Computed values

DFT-HSE06 run on Ga2AlAsTe3 [P2221] finished: calculated band-gap energy = 1.28 eV
DD-r²SCANH with spin-orbit coupling run on Sr6HfO8 [Fm-3m] finished: calculated band-gap energy = 6.44 eV
r²SCAN+rVV10 run on Th3Sn2N2 [C2/m] finished: calculated band-gap energy = 0.00 eV
DFT-r2SCAN run on Fe2Ni3 [C2/m] finished: calculated band-gap energy = 0.00 eV
DFT-HSE06 run on monoclinic BiScO3 finished: calculated band-gap energy = 4.00 eV
DFT-HSE06 run on Zn2SiO5 [Imm2] finished: calculated band-gap energy = 4.40 eV
DFT-HSE06 run on Li2In2SiS6 [Cc] finished: calculated band-gap energy = 3.26 eV [experimental value: band gap 3.61 eV (powder)]
DD-r²SCANH with spin-orbit coupling run on SrZn2O3 [Pnma] finished: calculated band-gap energy = 4.28 eV
r²SCAN+rVV10 run on HfSe2 [R-3m] finished: calculated band-gap energy = 0.79 eV [experimental value: HfSe2 (1T octahedral layered, P-3m1): band gap 1.13 eV]
DFT-HSE06 run on Ba2Nb2O7 [Cmc21] finished: calculated band-gap energy = 4.43 eV
DFT-HSE06 run on HfTi3O8 [P2/c] finished: calculated band-gap energy = 4.48 eV
DFT-HSE06 run on Tl2GeO3 [Cmc21] finished: calculated band-gap energy = 3.33 eV